At the HSE level, Sb_Si (next to 1 Ge and 3 Si) in ordered Si0.5Ge0.25Sn0.25 (P2/m) (1/16 substitution) shows a calculated gap between filled and empty levels of 0.000 eV. According to rev-vdW-DF2, a RhLaSb2(100) slab (P4/nmm) (t_film = 13.1 Å) (remark: doubtful: it includes the strain energy of another functional's geometry) has a surface energy of 0.91 J/m². At the r2SCAN+SOC level, a WTa5C6(110) slab (C2/m) (t_film = 8.9 Å) (remark: doubtful: it includes the strain energy of another functional's geometry) shows a surface energy of 2.40 J/m². At the r2SCAN+rVV10 level, Nb_Ge (6-fold site) in titanite-type CaGe2O5 (C2/c) (1/8 substitution) shows a substitution energy of -2.43 eV. According to OFR2, P_N in AlZr4N2 (Cmcm) (25% P-doped) has a density of states within about 0.4 eV of the Fermi level of 0.426 states/eV per atom. At the PET-MAD-S 1.6 (machine-learned potential) level, an ordered AgBS0.5Se1.5(100) slab (C2) (t_film = 9.0 Å) shows a surface energy of 0.45 J/m². At the r²SCAN level, ScRu6P4 (P-6m2) shows a lattice constant a of 6.888 Å and a lattice constant c of 3.649 Å. Experimentally, ScRu6P4 (P-6m2) has a = 6.9, c = 3.625 Å (single crystal, single-crystal X-ray diffraction). According to r2SCAN+SOC, an InTl4Br5(110) slab (I4/m) (t_film = 14.6 Å) has a calculated smallest direct gap of 2.247 eV. According to PET-MAD-S 1.6 (machine-learned potential), a CaRb2Br4(110) slab (C2/m) (t_film = 8.2 Å) has a surface energy of 0.22 J/m². According to PET-MAD-S 1.6+D3(BJ) (machine-learned potential), a sheet of ScSeCl (Pmmn) (2 layers) has a cleavage energy of 0.26 J/m². At the HISS level, Cd2Gd (P6/mmm) shows a density of states within about 0.4 eV of the Fermi level of 0.508 states/eV per atom, a spin polarisation near the Fermi level of 18.28 % and a largest spin moment on one atom of 7.402 μB. According to GGA-PBEsol, V_Cu× (6-fold site) in GaCu4P10 (R3m) (30-atom cell, μi = μi(pure element)) has a formation energy of 1.75 eV. According to HSE06+D3(BJ), a neutral Se vacancy (site 3 of 7) in TaW3SSe7 (Cm) (24-atom cell) has a density of states within about 0.4 eV of the Fermi level of 0.070 states/eV per atom. According to r²SCAN, an AlCu3Co(110) slab (I4mm) (t_film = 7.5 Å) has a surface energy of 1.57 J/m². According to GGA-PBEsol, V_Zn× (site 3 of 5) in Zn15Cu (P-6m2) (48-site supercell, μ_Zn at the Zn-rich limit) has a formation energy of 0.20 eV. According to MVS, ZrMgK2S4 (P2/m) has an electron effective mass of 0.65 electron masses. At the TM level, Al_Si (site 4 of 5) in ordered Ge0.125Si0.875 (Pmma) (1/28 substitution) (remark: doubtful: it includes the strain energy of another functional's geometry) shows a substitution energy of 1.02 eV. At the PBEsol+DMFT level, the (100) surface of MnFe3Co2 (Cmmm) (7.9 Å film) shows a largest lasting moment of a d shell in the paramagnet of 3.799 μB and a largest instantaneous moment of a d shell of 3.907 μB. According to r²SCAN, the (101) surface of La2Ta2O5Se2 (I4/mmm) (8.0 Å film) has a mean distance to the nearest neighbour of 2.231 Å, a distance between the film's outermost nuclei of 6.748 Å and a shortest distance between two atoms of 1.889 Å. At the HSE level, a (100) slab of In5Ag12Au2 (thickness ≈ 13 Å, indices referred to the ordered cell, Pd substituted for the outermost In) shows a work function of 4.32 eV. According to GGA-PBEsol, Ga3Al2PSb4 (R3m) has a volume of 27.1 Å³ per atom. At the PET-OMat-S (machine-learned potential) level, a NiLaGe3(100) slab (I4mm) (t_film = 4.4 Å) shows a surface energy of 0.80 J/m². At the HISS level, Ca2Cs2H2Cl3F (Fmmm) shows an electron effective mass of 0.58 electron masses. At the optB88-vdW level, a neutral S vacancy (site 6 of 8) in TaW2MoS8 (P1) (24-atom cell, from the pure elements) (remark: doubtful: it includes the strain energy of another functional's geometry) shows a formation energy of 3.11 eV. At the LDA level, Ti_Sb× (next to 10 Ti) in ZnTi10Sb5 (C2) (32-atom host supercell) (remark: doubtful: the average over energy may be far from the value at the Fermi level itself, and can even change the other way) shows a density of states within about 0.4 eV of the Fermi level of 1.023 states/eV per atom. At the SevenNet-0 (machine-learned potential) level, In2Ba3As4 (C2/m) shows a bulk modulus of 26 GPa. At the HSE level, V_F× (site 1 of 2) in CsH4AlO2F4 (C2/c) (24-atom host supercell) (remark: doubtful: a label or description may not fit the structure that was computed) shows a mean outward shift of the defect site's first shell of neighbours of -0.007 Å and a largest shift of a host atom of 2.432 Å. According to GGA-PBEsol, an ordered Mg0.4Cd0.2Zn0.4Se(11-20) slab (R3m) (t_film = 6.2 Å) has an ionization energy of 5.73 eV. According to SG4, Cl substituting for Se (site 2 of 2) in La6IrP2Se3 (P-1) (1 in 9) has a density of states within about 0.4 eV of the Fermi level of 0.519 states/eV per atom. At the vdW-DF-cx level, V_S× in a sheet of WSTe (36-atom cell, μi = μi(pure element)) (remark: doubtful: it includes the strain energy of another functional's geometry) shows a formation energy of 3.44 eV. According to r²SCAN, a neutral Co-on-Ta antisite (16-fold site) in TaCo (P63/mmc) (36-atom cell) has a mean outward shift of the defect site's first shell of neighbours of -0.027 Å and a largest shift of a host atom of 0.252 Å. According to PET-OMat-S (machine-learned potential), Ag4Pt11Ir (Ama2) (far configuration) has an interaction energy of the pair (negative for attraction) of -0.006 eV.